Calculated properties

PW91 predicts that the (001) surface of pyrite FeS2 [Pa-3] (8.0 Å film) (remark: doubtful: it includes the strain energy of another functional's geometry) has a surface energy σ of 1.09 J/m^2.

HSE06 hybrid DFT predicts that a (11-20) film of Al2CTe (about 7 Å thick (on the ordered crystal's own axes)) has a calculated band gap of 1.50 eV.

In the lab, GeS (Pnma) shows a hole mass of 1.59 m_e (orthorhombic layered, along b, 77 K, ARPES). rev-vdW-DF2 predicts that orthorhombic GeS [Pnma] (remark: doubtful) has a reciprocal of the direction-averaged inverse hole effective mass of 0.455 m_e.

r2SCAN meta-GGA gives an indium-on-tin substitution (site 2 of 5) in Na-Sn compound NaSn$_{2}$ [No. 12] (1/16 substitution) (remark: doubtful: it includes the strain energy of another functional's geometry) a substitutional energy of 0.06 eV.